Simulation summary

We ran PET-OMat-S (machine-learned potential) on PbSiGe2 (#156) and found that its formation energy from the elements is 0.2 eV/atom.

We ran PET-MAD-S 1.6 (machine-learned potential) on CsHg4As3 (#123) and found that its K_0 is 24 GPa.

When AgCuAu2Sn2 (#71) (uniaxial [001] strain of +1.5%) is calculated with r2SCAN, the DOS within ~0.2 eV of E_F is 0.340 states/eV per atom.

We ran PET-OMAD-S (machine-learned potential) on Ta5NbN6 (P-6) and found that its elastic tensor component C44 is 200.9 GPa, its Poisson's ratio (Voigt–Reuss–Hill average) is 0.247, its isotropic aggregate V_P is 6.285 km/s, its S-wave velocity of the polycrystalline material is 3.641 km/s and its θ_D^el is 536.8 K.

When SnGeO4 (Cmmm) (-1.5% uniaxial strain along [001]) is calculated with PBE, the lowest q = 0 optical phonon frequency ν_opt (minus sign if imaginary) is 38.26 1/cm.

We ran PET-OMat-S (machine-learned potential) on In3SbP2 (I-4m2) (-0.5% biaxial strain in the (110) plane) (remark: without LO-TO splitting) and found that its ω_max(Γ) is 283 1/cm. When In3SbP2 (alloy, F-43m) is measured, the highest zone-centre phonon is 295 cm⁻¹ (film, room-temperature Raman scattering).

We ran rVV10 on Ge4SSe3 (#6) (uniaxial [100] strain of +2.4%) and found that its calculated energy gap is 1.0 eV. When GeS0.25Se0.75 (alloy, Pnma) is measured, the band gap is 1.27 eV (nanostructure, diffuse reflectance).

We ran r2SCAN on NiPd (Pm-3m) (at 1.5 GPa) and found that its DOS within ~0.2 eV of E_F is 0.929 states/eV per atom, its average band velocity magnitude at E_F is 4.309 10⁵ m/s, its spin polarization near the Fermi level is -76.12 % and its maximum site-projected spin moment is 0.912 Bohr magnetons.